Simulation summary

At the DFT-PBEsol level, RhO2 (P42/mnm) (-1.5% biaxial strain in the (110) plane) shows a λep of 0.177 and an electron mean free path λ (300 K) of 12.06 nm.
According to DFT-PBEsol, Heusler TiRu2Al (Fm-3m, No. 225) has a λep of 0.483 and an electron mean free path λ (300 K) of 4.165 nm.
At the DFT-PBEsol level, TaNbMoP3 (P-6) (remark: doubtful) shows a λep of 0.231.
At the DFT-r2SCAN level, fcc Ca (Fm-3m, No. 225) shows a λep of 0.124 and an electron mean free path λ (300 K) of 24.59 nm.
At the DFT-PBEsol level, L12 Ni3Si (at 6 GPa) (remark: doubtful) shows a λep of 0.104 and an electron mean free path λ (300 K) of 11.27 nm.
According to DFT-r2SCAN, fcc Al (-0.5% [110] uniaxial strain) has a λep of 0.368 and an electron mean free path λ (300 K) of 27.64 nm. Experimentally, unstrained Al (Fm-3m) has an electron–phonon coupling constant of 0.4 (approximate).
According to DFT-r2SCAN, CsCl-type CaPd (Pm-3m, No. 221) has a λep of 0.131 and an electron mean free path λ (300 K) of 24.87 nm.
At the DFT-PBEsol level, LaB6 (Pm-3m, No. 221) (at 5 GPa) shows a λep of 0.196 and an electron mean free path λ (300 K) of 27.48 nm. Experiment gives LaB6 (Pm-3m) at ambient pressure an electron–phonon coupling constant of 0.33 (by McMillan's formula, from superconducting transition temperature).
At the DFT-PBEsol level, RhCu (Pmmn, No. 59) shows a λep of 0.406 and an electron mean free path λ (300 K) of 4.334 nm.
At the DFT-r2SCAN level, beta-LiAl (at 5 GPa) shows a λep of 0.193 and an electron mean free path λ (300 K) of 17.63 nm.
At the DFT-r2SCAN level, C15 HfMo2 shows a λep of 0.279 and an electron mean free path λ (300 K) of 10.72 nm.
At the DFT-PBEsol level, Pt (Fm-3m) (-2.4% uniaxial strain along [110], other dimensions held) shows a λep of 0.509 and an electron mean free path λ (300 K) of 6.617 nm. In the lab, unstrained Pt (Fm-3m) shows an electron–phonon coupling constant of 0.6 (empirical, from tunnelling, Tc and specific heat).
According to DFT-PBEsol, LaSe (Fm-3m, No. 225) (using the LaTe cell parameters) (remark: doubtful) has a λep of 0.654 and an electron mean free path λ (300 K) of 2.945 nm. As measured, unstrained LaSe (Fm-3m) has an electron–phonon coupling constant of 0.42 (by McMillan's formula, quoted in Table S2 with specific-heat data).
At the DFT-r2SCAN level, NbRuSi (F-43m, No. 216) (remark: doubtful) shows a λep of 1.866 and an electron mean free path λ (300 K) of 0.890 nm.
According to DFT-PBEsol, β-PdCu (remark: doubtful) has a λep of 0.114.
According to DFT-r2SCAN, V (Im-3m) (at 12 GPa) (remark: doubtful) has a λep of 1.704. Experiment gives V (Im-3m) at ambient pressure an electron–phonon coupling constant of 0.82 (inversion of superconducting tunnelling spectra).